Computed values

Calculations on Ta$_2$Ru$_3$Co$_3$ (No. 47) (shear strain of +2.25% between the [010] and [100] directions) with r²SCAN+rVV10 yield a D(E) averaged from about 0.2 eV below to about 0.2 eV above E$_F$ of 0.973 states/eV per atom.

Calculations on wurtzite GaAs (P63mc) (+3.6% uniaxial strain along [0001]) with GFN1-xTB (tight binding) (remark: without LO-TO splitting) yield an ω$_{max}$(Γ) of 213 cm-1. When GaAs (P63mc) is measured, the highest zone-centre phonon is 267 cm⁻¹ (nanostructure, Raman scattering at room temperature).

Calculations on AlB$_2$N$_3$ (No. 155) with r²SCAN+rVV10 yield a harmonic mean of the directional hole effective masses of 0.924 m0.

With LAK, we obtain for TiMoN (No. 74) (+1% strain applied along the [010] axis) a computed band gap of 0.00 eV.